formula  space group  system  method  volume per atom [Å3/atom]  experiment
Li7N2F  Cm  -  DFT-PBEsol  9.1  -
SiP2ON4  Pbam  -  DFT-r2SCAN  9.6  -
LiBaLaWO6  R3  -  DFT-r2SCAN  13.0  -
K6Ti2S9  P2  -  r2SCAN+rVV10  26.4  -
RbCrF4  P4/mbm  -  r2SCAN+U  14.9  -
Yb3ZrF10  Cmcm  -  PBE0  13.2  -
Cu2B2S3  C2/m  -  DFT-PBE  15.4  -
TlCuO3  R3c  -  DFT-r2SCAN  11.0  -
Cs3VI2Br3  Cmcm  -  r2SCAN+U  42.2  -
LiNbO3-type manganese metastannate  -  -  r2SCAN+rVV10  11.6  MnSnO3 (R-3): volume = 12.02 Å³/atom (diffraction)
BeSe2O5  C2/c  -  r2SCAN+rVV10  14.4  -
Ca4OCl6  P63mc  -  r2SCAN+rVV10  21.7  -
Y2Tc3NiB4  P-4m2  no spin  r2SCAN+rVV10  13.7  -
LiFe2VO6  R3  -  r2SCAN+U  9.9  -
Cs3Mn2As2F13  C2/m  -  r2SCAN+U  16.8  -
Li2RuTaO6  Pc  -  DFT-r2SCAN  10.1  -
LiRuBrF5  P4/n  -  r2SCAN+rVV10  15.8  -
Na5B3O6(C2O4)  P-1  -  DFT-r2SCAN  12.7  -
samarium(III) oxyiodide  P4/nmm  -  DFT-PBE  28.2  -
W6FeP2  P-4m2  no spin  DFT-r2SCAN  14.6  -
PbSb2O6-type calcium metaantimonate  -  -  DFT-r2SCAN  13.4  volume = 13.27 Å³/atom (294 K, diffraction)
U4Tc7Ge6  Im-3m  -  DFT-PBE  17.0  -
Ba2MgPoO6  Fm-3m  -  DFT-r2SCAN  14.3  -
MgAsN  Pnma  -  DFT-r2SCAN  16.2  -
CsSrF3  Pm-3m  -  DFT-HSE06  22.0  -
SrFeCuAs2  I-4m2  -  DFT-r2SCAN  19.9  -
K2WS4  Pnma  -  HSEsol  27.7  -
Ca2LuCu4  R-3m  -  DFT-r2SCAN  22.6  -
VRe3  Fm-3m  no spin  DFT-r2SCAN  14.3  -
La2InGe2  P4/mbm  -  DFT-PBE  26.7  -
YPtSn  P-62m  -  DFT-PBE  22.0  -
β-manganese(IV) oxide  -  -  r2SCAN+U  9.2  volume = 9.30 Å³/atom (diffraction)